{"compound": "KSnSb", "space_group": "P63mc", "system": "temperature: 600, bands: hse06, doping: 19", "method": "r2SCAN's bands fitted to HSE06's (with spin-orbit coupling)", "HSE06+SOC band gap of the bands used (negative for band overlap) [eV]": 0.65}
{"compound": "Sr4As2O", "space_group": "No. 139", "method": "r2SCAN+rVV10", "theoretical density [g/cm3]": 4.52, "E_hull (compound itself excluded from the hull) [meV per atom]": -44, "E_coh [eV/atom]": 4.27}
{"compound": "Sc4Zn3Ga", "space_group": "No. 229", "method": "r2SCAN", "mean atomic volume [Å^3/atom]": 18.5}
{"compound": "Sc3AlO", "space_group": "Pm-3m", "method": "r2SCAN, from the optical spectrum", "plasma frequency ωp of the free electrons [eV]": 3.72}
{"compound": "tetradymite-type Sb2Te2Se", "space_group": "No. 166", "method": "an independent-particle absorption spectrum (r2SCAN, shifted to G0W0's gap)", "static birefringence Δn (IPA)": 0.549, "spread of the absorption onset energy E_onset between polarisations [eV]": 0.06, "n(0) (IPA)": 5.32, "high-frequency dielectric constant ε∞ in the independent-particle approximation": 28.33, "calculated optical absorption edge minus bandgap [eV]": 0.37}
{"compound": "EuB2O4", "space_group": "Pbcn", "method": "r2SCAN", "mean atomic volume [Å^3/atom]": 12.2, "lab value": "volume = 12.34 Å³/atom (diffraction)"}
{"compound": "chalcopyrite ZnSiAs2", "space_group": "No. 122", "method": "HSE06", "HSE06 lattice thermal conductivity in the a direction at 300 K from the phonon BTE [W/m·K]": 21.24, "κph,b (300 K, HSE06 BTE) [W/m·K]": 21.24, "component of the lattice thermal conductivity tensor along c at 300 K (DFT-HSE06, BTE) [W/m·K]": 20.70, "κ-weighted median phonon MFP (HSE06, BTE, 300 K) [nm]": 271.6, "average isotopically pure lattice thermal conductivity at 300 K (BTE, HSE06) [W/m·K]": 21.85, "4ph share of the total scattering rate of heat-carrying phonons at 300 K (HSE06 phonon BTE) [%]": 9.1, "lab value": "thermal conductivity = 0.14 W/(cm K) (300 K)"}
{"compound": "TiNi4P2", "space_group": "No. 136", "method": "r2SCAN", "remark": "the magnetic order is undecided", "magnetic moment [μ_B/atom]": 0.10}
{"compound": "1T-RhTe2", "method": "optB86b-vdW", "theoretical density [g/cm3]": 8.22, "E_hull (compound itself excluded from the hull) [meV per atom]": 27, "N(EF) [per eV per atom]": 0.56, "lab value": "density = 8.26 g/cm³ (X-ray density)"}
{"compound": "Ho2O2S", "space_group": "No. 164", "method": "r2SCAN+rVV10", "BTE-calculated LTC along the a axis at 300 K using r2SCAN [W/m·K]": 20.06, "b-axis κl at T = 300 K obtained by solving the BTE with the r²SCAN functional [W/m·K]": 20.06, "lattice thermal conductivity along [001] at 300 K obtained by solving the BTE with r2SCAN force constants [W/m·K]": 13.43, "phonon mean free path at 50% cumulative lattice thermal conductivity at 300 K (BTE, r2SCAN) [nm]": 65.9, "isotropic average of the lattice thermal conductivity tensor at 300 K without isotopic disorder (phonon Boltzmann equation, r2SCAN meta-GGA) [W/m·K]": 17.90, "four-phonon contribution to the total scattering rate of heat-carrying phonons at 300 K (BTE, r2SCAN) [%]": 4.1}
{"compound": "Ni5Cu2Sb", "space_group": "No. 139", "method": "r2SCAN+rVV10", "magnetic moment [μ_B/atom]": 0.00}
{"compound": "rhombohedral BiAlO3", "space_group": "R3c", "method": "HSE06", "calculated minimum direct band gap [eV]": 4.14, "calculated band gap in the presence of spin-orbit coupling [eV]": 3.71}
{"compound": "ScNi", "space_group": "No. 221", "method": "PBEsol", "modulus of rigidity [GPa]": 50, "E [GPa]": 132}
{"compound": "Zr3SnO8", "space_group": "No. 215", "method": "HSE06", "calculated energy band gap [eV]": 5.78}
{"compound": "Fe6Ga2C", "space_group": "No. 123", "method": "r2SCAN", "theoretical density [g/cm3]": 7.72, "E_hull (compound itself excluded from the hull) [meV per atom]": 105, "E_coh [eV/atom]": 4.59, "N(EF) [per eV per atom]": 0.50}
{"compound": "Ta5B6", "space_group": "No. 65", "method": "derived from Eliashberg theory (on r2SCAN's linear response, with PBEsol's spin-orbit correction)", "depairing current density Jd of the defect-free crystal [MA/cm²]": 0.00}
{"compound": "ilmenite-type MgGeO3", "space_group": "No. 148", "method": "DD-RSH-CAM with spin-orbit coupling", "calculated minimum direct energy gap less the fundamental gap with the dielectric-dependent range-separated hybrid DD-RSH-CAM [eV]": 0.11}
{"compound": "ZrAuGa", "space_group": "No. 187", "method": "the bands' velocities (r2SCAN, with PBEsol's spin-orbit correction)", "plasma energy ħω_p (r2SCAN) [eV]": 2.16}
{"compound": "Gd6IrO12", "space_group": "No. 148", "system": "(0001) surface plane", "method": "r2SCAN", "γ_surf [J m-2]": 0.87}
{"compound": "AlGeTe3", "space_group": "No. 148", "method": "HSE06", "calculated minimum direct band gap [eV]": 1.83, "calculated band gap in the presence of spin-orbit coupling [eV]": 1.50}
{"compound": "epsilon-Hf3N2", "method": "r2SCAN", "phonon-limited resistivity at 300 K along the most conductive direction (r2SCAN) [μΩ-cm]": 20.52}
{"compound": "HfO2", "space_group": "No. 164", "method": "an optimally tuned hybrid (PBE-based, with a spin-orbit correction)", "calculated direct–fundamental bandgap difference (optimally tuned hybrid functional) [eV]": 0.33}
{"compound": "HfTiN", "space_group": "No. 31", "method": "r2SCAN", "mean atomic volume [Å^3/atom]": 13.8}
{"compound": "La2PtAl6Ge4", "space_group": "No. 166", "method": "r2SCAN", "bandwidth of hyperbolic dispersion [eV]": 0.10, "C* (CIE L*C*h)": 5, "CIE L*": 74, "CIELAB red–green component": 5, "CIELAB yellow-blue coordinate b*": 2, "smallest eigenvalue of the plasma frequency tensor [eV]": 2.10}